Within PET-OMat-S (machine-learned potential), B3P2Sb in No. 44 (at 2 gigapascals) is found to have a volume per atom of 13.4 Å^3/atom.
Within r2SCAN, GaPtGe in No. 216 is found to have a DOS near EF (about ±0.2 eV) of 0.317 states/eV per atom, an average Fermi velocity of 9.681 10⁵ m/s, a polycrystalline shear modulus in the Voigt-Reuss-Hill approximation of 22.39 GPa, an aggregate Young's modulus Y (VRH) of 63.60 GPa, a C11 of 157.6 GPa and a C12 of 119.8 GPa.
Within SCAN+rVV10, PbGe4SiN8 in R3m is found to have a volume per atom of 10.5 Å^3/atom.
When GaS (3R rhombohedral R-3m) is measured, the highest zone-centre phonon is 362 cm⁻¹ (film, Raman). Within LDA, gallium monosulfide in No. 166 (under +0.75% shear between [11-20] and [0001]) (remark: without LO-TO splitting) is found to have a highest-frequency Γ mode without LO–TO splitting of 368 1/cm.
ZnCd3S4 in No. 160 was studied in PBEsol, where its lowest zone-center optical phonon frequency (negative if imaginary) equals 34.43 1/cm.
Within r²SCAN+D3(BJ)-ATM, spinel MgGa2O4 in Fd-3m is found to have a volume per atom of 10.3 Å^3/atom.
Within SevenNet-0 (machine-learned potential), Hf3ZrN3 in R3m is found to have a volume per atom of 13.5 Å^3/atom.
Within HSE06, K3NaS4O10 in Pm is found to have a theoretical band gap of 4.66 eV.
Measurements on unstrained GeO2 (rutile, P42/mnm) find a band gap of 4.68 eV (10 K, optical absorption). Within PBEsol+SOC, rutile germanium oxide (biaxial ε∥ = -1%, (110) plane) is found to have a theoretical band gap of 1.89 eV.
AgCs5Cl4 in No. 139 was studied in r²SCAN-L, where its volume per atom equals 43.9 Å^3/atom.
Within r2SCAN, In4P3Sb in No. 156 is found to have an E_form of -0.29 eV per atom.
Within LDA, GaInAs2O8 in No. 2 is found to have a volume per atom of 10.1 Å^3/atom.